When orthorhombic WNbO₄ (Cmmm) ((001) plane strained biaxially by +3%) is calculated with DFT-PBEsol, the V/N is 11.8 Å³/atom. When orthorhombic Cd₂HgSe₃ (Imm2) is calculated with SevenNet-0 (machine-learned potential), the V/N is 30.3 Å³/atom. When tetragonal Sr₂RuSnO₆ (I4/m) (ε_[110] = +0.75%, uniaxial) is calculated with MACE-MPA-0 (machine-learned potential) (remark: not the ground state), the V/N is 13.3 Å³/atom. We ran DFT-PBE on tetragonal lead zirconate (PbZrO₃) (P4mm) and found that its V/N is 15.0 Å³/atom. In experiments on PbZrO3 (Pbam), the volume is 14.27 Å³/atom (100 K, diffraction). We ran PET-MAD-S 1.6 (machine-learned potential) on simple cubic tin and found that its V/N is 28.6 Å³/atom. When Sn (I41/amd) is measured, the volume is 27.05 Å³/atom (diffraction). When monoclinic Cd₃In₂SiO₈ (Cm) is calculated with DFT (LDA), the V/N is 12.7 Å³/atom. When 2H-MoTe2 (P63/mmc) (+1% uniaxial strain along [11-20]) is calculated with r2SCAN+rVV10, the V/N is 25.9 Å³/atom. Measurements on unstrained MoTe2 (P63/mmc) find a volume of 24.96 Å³/atom (diffraction). We ran MACE-MPA-0 (machine-learned potential) on BeCdNI (P3m1) (at 5 GPa) and found that its V/N is 19.5 Å³/atom. When monoclinic HfZr₂SnS₈ (Cm) is calculated with r2SCAN+D3(BJ), the V/N is 22.8 Å³/atom. We ran MACE-MPA-0 (machine-learned potential) on cubic Mo₄InSe₈ (F-43m) and found that its V/N is 21.8 Å³/atom. When post-perovskite calcium iridate ((001) plane strained biaxially by -0.8%) is calculated with SevenNet-l3i5 (machine-learned potential), the V/N is 11.6 Å³/atom. Experimentally, unstrained CaIrO3 (Cmcm) has a volume of 11.34 Å³/atom (diffraction). When normal spinel magnesium gallate is calculated with PW91, the V/N is 10.8 Å³/atom.